Computed values

1. CH4 (I-43m): HSE06+D3 (remark: without LO-TO splitting) maximum zone-center phonon frequency (no LO-TO splitting) 3164 cm-1
2. MgCuGa (P-62m): PBEsol (remark: without LO-TO splitting) maximum zone-center phonon frequency (no LO-TO splitting) 236 cm-1
3. MnSeF (P3m1), [11-20]–[1-100] shear strain: +2.25%: r2SCAN+rVV10 (remark: without LO-TO splitting) maximum zone-center phonon frequency (no LO-TO splitting) 316 cm-1
4. ZrWS4 (Cm): GFN1-xTB (tight binding) (remark: doubtful: it relaxed to a cell whose proportions differ from the given one's by over 8%; without LO-TO splitting) maximum zone-center phonon frequency (no LO-TO splitting) 370 cm-1
5. Zr2AlN (R-3m): r2SCAN (remark: without LO-TO splitting) maximum zone-center phonon frequency (no LO-TO splitting) 511 cm-1
6. VAl2 (Cmmm): HSE06 (remark: without LO-TO splitting) maximum zone-center phonon frequency (no LO-TO splitting) 410 cm-1
7. YAu2Al (Fm-3m): LDA (remark: without LO-TO splitting) maximum zone-center phonon frequency (no LO-TO splitting) 203 cm-1
8. TaPt3 (Pm-3m): EAM (force field) (remark: without LO-TO splitting) maximum zone-center phonon frequency (no LO-TO splitting) 157 cm-1
9. LaCuSb (P-6m2), constrained to the LaPtSb lattice: HSE06 (remark: without LO-TO splitting) maximum zone-center phonon frequency (no LO-TO splitting) 178 cm-1
10. Cd3ZnS4 (I-42m): r2SCAN (remark: without LO-TO splitting) maximum zone-center phonon frequency (no LO-TO splitting) 302 cm-1
11. Nb4GeC2Sb (P-6m2): PET-OMAD-S (machine-learned potential) (remark: without LO-TO splitting) maximum zone-center phonon frequency (no LO-TO splitting) 607 cm-1
12. MgCdGe2As4 (I-4): PBEsol (remark: without LO-TO splitting) maximum zone-center phonon frequency (no LO-TO splitting) 290 cm-1
13. TaWMo2S8 (P3m1), +1.5% biaxial strain in the (0001) plane, other dimensions held: r2SCAN+D3(BJ) (remark: without LO-TO splitting) maximum zone-center phonon frequency (no LO-TO splitting) 456 cm-1
14. Cd4Zn2SeS3Te2 (C2), under biaxial strain of -4.5% in the (001) plane, other dimensions fixed: PBEsol (remark: without LO-TO splitting) maximum zone-center phonon frequency (no LO-TO splitting) 329 cm-1
15. antifluorite Li2Te (Fm-3m), -0.5% biaxial strain in the (001) plane: r2SCAN (remark: without LO-TO splitting) maximum zone-center phonon frequency (no LO-TO splitting) 305 cm-1
16. Ga4Te3Se (Pm), [100]–[010] shear strain: +4.5%: LDA (remark: without LO-TO splitting) maximum zone-center phonon frequency (no LO-TO splitting) 292 cm-1
17. LiTiPdIn (F-43m): SevenNet-l3i5 (machine-learned potential) (remark: without LO-TO splitting) maximum zone-center phonon frequency (no LO-TO splitting) 335 cm-1
18. ScGa2 (P6/mmm): HSE06 (remark: without LO-TO splitting) maximum zone-center phonon frequency (no LO-TO splitting) 252 cm-1
19. VPdNi2Ge2 (P4mm), at 15 GPa: HSE06 (remark: without LO-TO splitting) maximum zone-center phonon frequency (no LO-TO splitting) 342 cm-1
20. dinickel orthosilicate spinel, ε_biax = -1.6% in the (110) plane: PBEsol (remark: without LO-TO splitting) maximum zone-center phonon frequency (no LO-TO splitting) 821 cm-1 [experiment: unstrained Ni2SiO4 (spinel, Fd-3m): highest zone-centre phonon = 849 cm⁻¹ (Raman)]
21. Eu2Cu2In (Immm): r2SCAN (remark: without LO-TO splitting) maximum zone-center phonon frequency (no LO-TO splitting) 154 cm-1
22. KTlH2Br4 (I422): r2SCAN (remark: without LO-TO splitting) maximum zone-center phonon frequency (no LO-TO splitting) 834 cm-1
23. Ca2BN2H (R-3m): PBEsol (remark: without LO-TO splitting) maximum zone-center phonon frequency (no LO-TO splitting) 1770 cm-1
24. YGaH6 (R-3m): PET-OMAD-S (machine-learned potential) (remark: without LO-TO splitting) maximum zone-center phonon frequency (no LO-TO splitting) 1543 cm-1